GeSi<sub>3</sub> (P3m1, #156) (-1% isotropic strain within the (0001) plane) was studied in DFT-r2SCAN, where its volume equals 20.3 Å³ per atom.

MgZnSe2 (P3m1) (-1% biaxial strain in the (0001) plane) was studied in DFT (LDA), where its volume equals 23.2 Å³ per atom.

Within WC, Cs<sub>2</sub>AgSbCl<sub>6</sub> double perovskite (Fm-3m, #225) is found to have a volume of 29.2 Å³ per atom. Measurements on Cs2AgSbCl6 (Fm-3m) find a volume of 30.32 Å³/atom (213 K, diffraction).

NaTaN<sub>2</sub> (R-3m, #166) was studied in DFT-PBEsol, where its volume equals 11.8 Å³ per atom.

α-Al was studied in DFT-PBEsol, where its volume equals 16.2 Å³ per atom. In the lab, it shows a volume of 16.41 Å³/atom (diffraction).

zinc-blende ZnSe (F-43m) (+2% biaxial strain in the (001) plane) was studied in Stillinger-Weber (force field), where its volume equals 23.2 Å³ per atom. In the lab, unstrained ZnSe (F-43m) shows a volume of 22.76 Å³/atom (diffraction).

Pb<sub>2</sub>SnS<sub>2</sub>Se (I4/mmm, #139) (+0.75% isotropic strain within the (001) plane) was studied in SCAN, where its volume equals 26.8 Å³ per atom.

Within SCAN, rutile GeO2 (P42/mnm) (-3.6% biaxial strain in the (001) plane) is found to have a volume of 9.0 Å³ per atom. Experimentally, unstrained GeO2 (P42/mnm) has a volume of 9.23 Å³/atom (diffraction).